Volume: calculated and measured

PuRu (Pm-3m). Calculations give 19.23 Å³/atom with PET-OMat-S (machine-learned potential). In the lab it is 19.03 Å³/atom (diffraction).

Ba2ZnAs2 (Ibam). Calculations give 31.1 Å³/atom with PBE, 30.2 Å³/atom with r²SCAN+rVV10, 30.74 Å³/atom with r²SCANh, 29.55 Å³/atom with PBEsol, 29.85 Å³/atom with PET-MAD-S 1.6+D3(BJ) (machine-learned potential), 30.77 Å³/atom with HSE06, 30.74 Å³/atom with r²SCAN and 29.74 Å³/atom with HSEsol. In the lab it is 30.14 Å³/atom (200 K, diffraction).

Ba3Ce2(CO3)5F2 (C2/m). Calculations give 13.29 Å³/atom with r²SCAN+U. Experiment gives 13.35 Å³/atom (diffraction).

Li2(NH3)8Te2 (P-1). Calculations give 9.92 Å³/atom with r²SCAN+rVV10. Measurements give 10.34 Å³/atom (123 K, diffraction).

Ti3Ni4 (R-3). Calculations give 12.85 Å³/atom with r²SCAN, 12.64 Å³/atom with PBEsol, 13.1 Å³/atom with PET-OMat-S (machine-learned potential), 12.66 Å³/atom with PET-OMAD-S (machine-learned potential), 12.73 Å³/atom with MEAM (force field), 13.19 Å³/atom with PBE, 13.25 Å³/atom with MACE-MPA-0 (machine-learned potential) and 13.73 Å³/atom with EAM (force field). In the lab it is 13.03 Å³/atom (293 K, diffraction).

C6H21BN3P (Cc). Calculations give 7.92 Å³/atom with r²SCAN+D3(BJ), 8.08 Å³/atom with r²SCAN+rVV10, 8.124 Å³/atom with rVV10, 7.901 Å³/atom with PET-OMAD-S+D3(BJ) (machine-learned potential), 8.06 Å³/atom with HSE06+D3(BJ) and 8.461 Å³/atom with optPBE-vdW. Measurements give 8.66 Å³/atom (158 K, diffraction).

Cu2MnSn (Fm-3m). Calculations give 15.18 Å³/atom with PBE, 14.9 Å³/atom with r²SCAN, 14.69 Å³/atom with r²SCAN+rVV10 and 14.34 Å³/atom with PBEsol. Experiment gives 14.72 Å³/atom (diffraction).

CsGaCl4 (Pnma). Calculations give 31.37 Å³/atom with r²SCAN+rVV10 and 33.26 Å³/atom with r²SCAN. Experiment gives 32.73 Å³/atom (diffraction) and 31.91 Å³/atom (diffraction).

Ca2Pb3(AsO4)3Cl (P63/m). Calculations give 15.25 Å³/atom with HISS, 14.53 Å³/atom with LDA, 15.32 Å³/atom with r²SCAN, 16.04 Å³/atom with MACE-MPA-0 (machine-learned potential), 15.19 Å³/atom with PBEsol and 15.54 Å³/atom with HSE06. Measurements give 15.23 Å³/atom (diffraction).

Dy3Ni7B2 (P63/mmc). Calculations give 12.95 Å³/atom with r²SCAN and 13.23 Å³/atom with PBE. In the lab it is 13.33 Å³/atom (diffraction).

W2O2Te3Se4Cl8 (Cc). Calculations give 25.73 Å³/atom with r²SCAN+rVV10 and 25.73 Å³/atom with r²SCAN+U+rVV10. In the lab it is 25.97 Å³/atom (diffraction).

C14H20CuF12N2O2 (P2/c). Calculations give 8.892 Å³/atom with LDA, 9.424 Å³/atom with SevenNet-0+D3(BJ) (machine-learned potential), 9.566 Å³/atom with SevenNet-l3i5+D3(BJ) (machine-learned potential), 9.611 Å³/atom with r²SCAN+D4, 9.535 Å³/atom with r²SCAN+D3(BJ), 9.523 Å³/atom with rVV10, 9.671 Å³/atom with r²SCAN+D3(BJ)-ATM and 9.56 Å³/atom with HSE06+D3. Experiment gives 10.31 Å³/atom (295 K, diffraction).